First-principles data

Within DFT-r2SCAN, AgAuAl2Te4 (space group I-42m) (remark: signs depend on the cell's orientation) is found to have a second-harmonic coefficient (d14) of -57.7 pm/V.

Within DFT-r2SCAN, Mg₂In₃TiS₈ (space group R3̄m, No. 166) (remark: without LO-TO splitting) is found to have a top optical phonon of 357 cm-1.

Within HSE06 with spin–orbit coupling, electrons in SrBiS2F (space group P4/nmm) is found to have a Seebeck coefficient at 900 K (doping 1e+18 per cm³) of -234 μV/K, a Seebeck coefficient at 900 K (doping 1e+19 per cm³) of -362 μV/K, a Seebeck coefficient at 900 K (doping 1e+20 per cm³) of -184 μV/K and a Seebeck coefficient at 900 K (doping 1e+21 per cm³) of -54 μV/K.

CsHgBr3 (space group P3121) was studied in r2SCAN with spin–orbit coupling, where its undoped Seebeck coefficient (a, 900 K) equals -673 μV/K and its undoped Seebeck coefficient (c, 900 K) equals -745 μV/K.

GaSbO₄ (space group P2₁/c, No. 14) was studied in DFT-r2SCAN, where its rms displacement along one axis at 298 K (Ga) equals 0.062 Å, its rms displacement along one axis at 298 K (Sb) equals 0.049 Å and its rms displacement along one axis at 298 K (O) equals 0.070 Å.

Electron carriers in KPrO₂ (space group R3̄m, No. 166) was studied in r2SCAN with spin–orbit coupling, where its Seebeck coefficient at 600 K (doping 1e+18 per cm³) equals -642 μV/K, its Seebeck coefficient at 600 K (doping 1e+19 per cm³) equals -444 μV/K, its Seebeck coefficient at 600 K (doping 1e+20 per cm³) equals -251 μV/K and its Seebeck coefficient at 600 K (doping 1e+21 per cm³) equals -91 μV/K.

Within r2SCAN+U, orthorhombic YFeO3 (space group Pnma) (at 600 K) is found to have a median free path (heat carriers) of 17 nm, a median speed (heat carriers) of 3.5 km/s and a median lifetime (heat carriers) of 4.2 ps.

Within r2SCAN+rVV10, Hg₃Te₂Cl₂ (space group I2₁3, No. 199) is found to have a calculated least direct gap with spin-orbit coupling of 2.11 eV. In experiments on it, the smallest direct gap is 2.82 eV (295 K, absorption edge).